Calculated properties

formula, symmetry, system, theory, remark, calculated E_gap [eV], measured
BaHgF4, No. 166, at 4 GPa, GGA-PBEsol, -, 2.3, -
Cd2Zr2P3Cl3, No. 12, -, r²SCAN+D3(BJ), -, 1.0, -
Sb4SeS, No. 7, same cell size and shape as Bi4SeS, r²SCAN, -, 0.0, -
In3PAs2, No. 156, +1.5% (0001) biaxial strain, SCAN, doubtful: the gap is so narrow that the bands may be crossed or inverted, 0.0, "unstrained In3PAs2 (alloy, F-43m): band gap = 0.7 eV (0 K, transmission edge and photoluminescence)"
stannite Cu2HgSnSe4, -, "+4.5% uniaxial deformation along [001], cell otherwise fixed", r²SCAN0, -, 1.0, "unstrained Cu2HgSnSe4 (stannite, I-42m): band gap = 0.17 eV (300 K, direct)"
diarsenic trisulfide, No. 2, uniaxially strained by -1.5% along [100], HSE06@PBE, -, 2.4, "unstrained As2S3 (amorphous): optical gap = 2.28 eV (300 K, photon energy where absorption coefficient is 100 cm-1, optical absorption)"
distrontium rhodate, No. 139, at 9 GPa, r²SCAN, -, 0.0, -
SrCd2As2, P-3m1, -2.4% biaxial strain in the (0001) plane, GGA-PBEsol, -, 0.2, -
TaSi5C6, No. 156, "under biaxial strain of +3% in the (0001) plane, other dimensions fixed", GFN1-xTB (tight binding), -, 0.0, -
TiRuO4, No. 14, -, GGA-PBEsol, -, 0.0, -
Sr3Si2P4, No. 15, same cell size and shape as Sr3Si2As4, PBEsol+D3, -, 1.0, -
Hf3C2N, C2/m, +2.25% biaxial strain in the (010) plane, GGA-PBE, -, 0.0, -
ScCu2PS2, No. 139, -, optB86b-vdW, -, 0.0, -
Cu6SbAsSe8, No. 38, +0.75% (001) biaxial strain, optB88-vdW, -, 0.0, -
Si2GeO6, No. 5, -, HSE06@PBE, -, 6.7, -
gallium(III) nitride, No. 187, -, optB88-vdW, -, 1.2, "GaN (phase not stated): band gap = 3.5 eV (direct, at low temperature)"
magnesium germanium nitride, No. 156, -, HSE, -, 1.3, "MgGeN2 (Pna21): band gap = 4.28 eV (film, optical transmittance)"
GeSi5C6, P3m1, on the lattice of SnSi5C6, GLLB-SC, -, 3.1, -
Cu4Sn4AsP3, P-43m, -, HSEsol, -, 0.0, -
chromium sulfur bromide, -, 2D slab, r²SCAN, doubtful, 1.0, -
Zn2PI, No. 187, at 0.5 GPa, rVV10, -, 0.0, -
Na2O, Pn-3m, -, r²SCAN, -, 1.0, -
Ge2Si, No. 12, -, GW (G0W0 from PBEsol), -, 0.9, -
HZO, No. 4, -, PBE0@PBE, -, 6.4, -
CsAuBr2Cl, No. 8, "under biaxial strain of +2% in the (100) plane, other dimensions fixed", HSE06@PBE, -, 0.9, -
PtCd, R-3m, -, PW91, -, 0.0, -
kalsilite (KAlSiO4), No. 173, -, HSE06@PBE, -, 6.4, -
Nd2NiO4, No. 69, -, GGA-PBEsol, -, 0.0, -
Sr2HfZrO6, I4/m, -, HSE, -, 5.5, -
w-boron nitride, -, -, WC, -, 5.0, BN (P63/mmc): optical gap = 5.96 eV (deep-UV photoluminescence)
GeSiC2, P-6m2, at 2 GPa, GFN1-xTB (tight binding), doubtful: it relaxed to a cell whose proportions differ from the given one's by over 8%, 2.0, -
fluorite-type SnO2, Fm-3m, -, GGA-PBE, -, 0.2, "SnO2 (rutile, P42/mnm): band gap = 3.59 eV"